Simulation summary

Q: What does LAK give for Hf3Ru3BiAs2 (P3) (+4.5% biaxial strain in the (0001) plane)?
A: The calculated energy band gap is 0.0 eV.

Task: estimate the PBE0@PBE result for Li2O7PbTa2 (No. 139).
Answer: calculated energy band gap 4.5 eV

Q: What does PBE give for CoMnNb2Sb2 (No. 160) (under uniaxial strain of -3% in the [11-20] direction)?
A: The calculated energy band gap is 0.2 eV.

Q: What does GW (G0W0 from PBEsol) give for Al4SSe2Te (No. 156) (same cell size and shape as Ga4TeSe2S)?
A: The calculated energy band gap is 1.5 eV.

As measured, unstrained BaGeHgSe4 (Ama2) has a band gap of 2.49 eV (powder).
Q: What does HSE06@PBE give for BaGeHgSe4 (No. 40) (+1.8% [001]/[010] shear strain)?
A: The calculated energy band gap is 2.2 eV.

Q: What does r2SCAN+D3(BJ)-ATM give for B4 magnesium monosulfide?
A: The calculated energy band gap is 4.2 eV.

Experiment gives unstrained MgO (Fm-3m) a band gap of 8.0 eV (probably optical gap).
Task: estimate the HSE06@PBE result for rock-salt magnesium monoxide (biaxially strained by +3% in the (001) plane).
Answer: calculated energy band gap 6.0 eV

In experiments on CuInS2 (chalcopyrite), the band gap is 1.5 eV (direct, rounded value).
Task: estimate the PBE result for copper indium disulfide (No. 31).
Answer: calculated energy band gap 0.0 eV

In experiments on Si0.5Ge0.5 (alloy, amorphous), the optical gap is 1.45 eV (film, hydrogenated a-Si,Ge:H, about 50 at.% Ge, glow discharge, Tauc plot).
Task: estimate the PBE result for GeSi (No. 164) (remark: doubtful: the gap is so narrow that the bands may be crossed or inverted).
Answer: calculated energy band gap 0.0 eV

Q: What does optB86b-vdW give for AlInS3 (No. 167)?
A: The calculated energy band gap is 1.3 eV.

When unstrained InAs (cubic, F-43m) is measured, the band gap is 0.36 eV (300 K).
Q: What does r2SCAN give for rock-salt InAs (Fm-3m) (+1.6% biaxial strain in the (111) plane, other dimensions held)?
A: The calculated energy band gap is 0.0 eV.

Task: estimate the HSE06 result for cubic Cs3AlF6 (Fm-3m) (+2% uniaxial strain along [111], other dimensions held).
Answer: calculated energy band gap 8.6 eV